First-principles data

Task: estimate the r2SCAN, of the electrons alone, at long wavelengths result for Ag2CdSiTe4 [I-42m, #121].
Answer: birefringence 0.048 and refractive index 3.059

As measured, CaFeOSe (Pnma) has an optical gap of 1.83 eV (taking the gap as indirect, at room temperature, by optical absorption, on a single crystal). As measured, CaFeOSe (polar orthorhombic layered polymorph (Cmc21)) has a band gap of 2.11 eV (powder, diffuse reflectance UV-visible spectroscopy).
Q: What does HSE06 give for CaFeOSe [Pnma]?
A: The theoretical least direct gap is 3.10 eV and the theoretical band gap with spin-orbit coupling is 3.03 eV.

Task: estimate the r2SCAN result for Zr3Ni4Ge4 [Immm].
Answer: net moment 0.00 μB per atom

Q: What does r2SCAN give for CaGa2S4 [Cccm]?
A: The electronic permittivity is 5.17, the lowest optical vibration at Γ is 58 cm⁻¹, the highest vibration at Γ, with the longitudinal shift is 414 cm⁻¹ and the mean frequency of the polar vibrations is 151 cm⁻¹.